Calculated properties

When bulk ZrO2 (monoclinic, P21/c) is measured, the smallest direct gap is 5.3 eV (electron energy loss spectroscopy). With HSE06@PBE, we obtain for an anatase-type ZrO2(001) slab (space group I41/amd) (10.8 Å film) a theoretical minimum direct energy gap of 5.229 eV.
Calculations on an ordered Al0.5Ga0.5N(100) slab (space group P-4m2) (7.9 Å film) with PBE0 yield a theoretical minimum direct energy gap of 4.096 eV.
In experiments on bulk In0.5Ga0.5Sb (alloy, F-43m), the band gap is 0.34 eV. With PBEsol, we obtain for an ordered In0.5Ga0.5Sb(11-20) slab (space group P3m1) (4.5 Å film) a theoretical minimum direct energy gap of 1.263 eV.
Calculations on a CaBa2B2O6(100) slab (space group C2/m) (12.6 Å film) with PW91 yield a theoretical minimum direct energy gap of 2.965 eV.
Calculations on the (11-20) surface of MgZnSe2 (space group R3m) (4.1 Å film) with HSE06@PBE yield a theoretical minimum direct energy gap of 3.682 eV.
In the lab, bulk SnSe2 (CdI2 type, P-3m1) shows a smallest direct gap of 1.97 eV (single crystal, 77 K, allowed direct transitions, optical absorption edge). Calculations on an atomically thin sheet of CdI2-type SnSe2 (1 layer) with HSE03 yield a theoretical minimum direct energy gap of 1.607 eV.
In the lab, bulk SiC (cubic, F-43m) shows a smallest direct gap of 6.0 eV (300 K). Calculations on the (10-10) surface of 4H-SiC (space group P63mc) (10.7 Å film, hydrogen-capped) with PBE yield a theoretical minimum direct energy gap of 2.567 eV.
Calculations on an Al2NP(11-20) slab (space group P3m1) (7.0 Å film) with HSE06 yield a theoretical minimum direct energy gap of 2.397 eV.
With r2SCAN, we obtain for ordered Rb0.5K0.5H (space group R-3m) a theoretical minimum direct energy gap of 3.547 eV.
Calculations on ordered AlP0.5As0.5 (space group R3m) with PBEsol yield a theoretical minimum direct energy gap of 2.124 eV.
Measurements on bulk ZrNCl (R-3m) find a smallest direct gap of 3.4 eV (at an unstated temperature, by optical absorption). With r2SCAN, we obtain for a sheet of ZrNCl (space group R-3m) (1 layer) a theoretical minimum direct energy gap of 2.467 eV.
When bulk NaNO2 (Imm2) is measured, the optical gap is 3.14 eV (single crystal, 298 K, approximate, optical absorption edge). Calculations on a NaNO2(010) slab (space group Imm2) (13.7 Å film) with HSE06@PBE yield a theoretical minimum direct energy gap of 3.925 eV.
Calculations on an atomically thin sheet of LiSbO2 (space group P4mm) (4 layers) with r2SCAN+rVV10 yield a theoretical minimum direct energy gap of 2.106 eV.
Calculations on an atomically thin sheet of ordered AlTe0.5Se0.5 (space group R3m) (1 layer) with LDA+SOC yield a theoretical minimum direct energy gap of 1.451 eV.
As measured, bulk GaSe (P63/mmc) has a smallest direct gap of 1.97 eV (powder, diffuse reflectance). With HSE06@PBE, we obtain for a sheet of beta-GaSe (space group P63/mmc) (2 layers) a theoretical minimum direct energy gap of 2.289 eV.
Experimentally, bulk GeO2 (rutile, P42/mnm) has a band gap of 4.68 eV (10 K, optical absorption). Calculations on a rutile GeO2(100) slab (space group P42/mnm) (6.6 Å film) with PBE yield a theoretical minimum direct energy gap of 2.286 eV.
Calculations on a chalcopyrite SnMgAs2(110) slab (6.5 Å film) with HSE06@PBE yield a theoretical minimum direct energy gap of 1.165 eV.
Measurements on bulk Al2O3 (α, R-3c) find a band gap of 8.8 eV (300 K). Calculations on a theta-Al2O3(001) slab (space group C2/m) (11.0 Å film) with HSE06@PBE yield a theoretical minimum direct energy gap of 4.520 eV.
Calculations on GeSb2Te4 (space group R3m) with HSE06 (remark: doubtful: the step to a band edge, which was taken from another method's bands, may not hold here) yield a theoretical minimum direct energy gap of 0.345 eV.
With PBE, we obtain for SnIn2SiO7 (space group Cm) a theoretical minimum direct energy gap of 2.041 eV.
Calculations on a sheet of Sb4Se3Te3 (space group Pm) (1 layer) with HSE06@PBE yield a theoretical minimum direct energy gap of 1.276 eV.
With HSE06@PBE, we obtain for MgZnTe2 (space group R3m) a theoretical minimum direct energy gap of 2.186 eV.
In the lab, WSeS (alloy, P63/mmc) shows an optical gap of 1.77 eV (1 layer, micro-photoluminescence peak). Calculations on an atomically thin sheet of WSeS (space group C2/m) (2 layers) with PBE yield a theoretical minimum direct energy gap of 1.642 eV.
With HSE06+D3(BJ), we obtain for an ordered Sr0.5Ca0.5H2(010) slab (space group Pmc21) (13.9 Å film) a theoretical minimum direct energy gap of 3.500 eV.
With HSE06@PBE, we obtain for a GaTlSe2(100) slab (space group I4/mcm) (3.9 Å film) a theoretical minimum direct energy gap of 1.539 eV.
Experimentally, CdGeAs2 (I-42d) has a band gap of 0.53 eV (chalcopyrite, 298 K). With HSEsol, we obtain for chalcopyrite CdGeAs2 (space group I-42d) a theoretical minimum direct energy gap of 0.366 eV.
Calculations on ordered Ga0.5Al0.5BN2 (space group Cm) with HSE06@PBE yield a theoretical minimum direct energy gap of 5.409 eV.
Measurements on bulk Cd0.2Hg0.8Te (alloy, F-43m) find a band gap of 0.16 eV (298 K, optical absorption). With PBEsol+D3, we obtain for an ordered Cd0.2Hg0.8Te(100) slab (space group I-4m2) (4.7 Å film) a theoretical minimum direct energy gap of 1.725 eV.
Experimentally, bulk Mg3P2 (Ia-3) has a band gap of 1.6 eV (approximate value). With PBE, we obtain for the (11-20) surface of Mg3P2 (space group P-3m1) (6.2 Å film) a theoretical minimum direct energy gap of 0.705 eV.
With PBE, we obtain for an ordered Cd0.5Hg0.5S0.5Te0.5(11-20) slab (space group P3m1) (8.7 Å film) a theoretical minimum direct energy gap of 1.128 eV.
Experiment gives GaS (P63/mmc) a smallest direct gap of 3.05 eV (hexagonal). With LDA, we obtain for β-GaS (space group P63/mmc) a theoretical minimum direct energy gap of 1.405 eV.
Calculations on an ordered CdS0.6Se0.4(11-20) slab (space group R3m) (4.3 Å film) with PBE yield a theoretical minimum direct energy gap of 2.010 eV.